DFT results

- BaSr₃Hf₄O₁₂ [P4/mmm]: DFT (r2SCAN) (remark: doubtful: two programs disagree under PBEsol) ΔHf -3.62 eV atom⁻¹
- delafossite ScCuO₂ [R3̄m]: PBEsol+U atomic volume 12.5 Å³ per atom; vs experimental value: volume 12.75 Å³/atom (diffraction)
- Sr₃VBiO₈ [R3m]: HISS min. optical phonon freq. at Γ (imag. as negative) -170.6 cm^-1
- Cd₃ZnS₃Te [P3m1], +3% biaxial strain parallel to (0001): DFT-LDA atomic volume 25.9 Å³ per atom
- NbAl [Fd3̄m]: DFT-LDA DOS near EF (about ±0.2 eV) 0.827 states/eV per atom
- CsSnTlCl₆ [P312]: DFT (PBEsol) average electronic part of the relative permittivity 3.207, isotropically averaged refractive index n(λ → ∞) 1.791, min. optical phonon freq. at Γ (imag. as negative) -27.97 cm^-1
- Mg₃Ni₂Cu [Cmmm]: DFT-LDA (remark: doubtful: it includes the strain energy of another functional's geometry) ΔHf -0.10 eV atom⁻¹
- BaSrLaCa₃ [I4/mmm]: PET-OMat-S (machine-learned potential) B0 15 GPa
- CdPtSn₂O₆ [Cmmm], external pressure of 6 GPa: DFT (r2SCAN) atomic volume 12.2 Å³ per atom
- Yb2BiTe [R-3m]: DFT (r2SCAN) (remark: doubtful: it relaxed to a cell whose proportions differ from the given one's by over 8%) DOS near EF (about ±0.2 eV) 0.391 states/eV per atom, mean carrier speed at the Fermi energy 5.200 10⁵ m/s
- BaPdO3 [P63mc]: LAK ΔHf -1.73 eV atom⁻¹
- 2H-silver, [0001], [112̄0] shear strain component = +2.25%: SCC-DFTB (tight binding) min. optical phonon freq. at Γ (imag. as negative) 39.13 cm^-1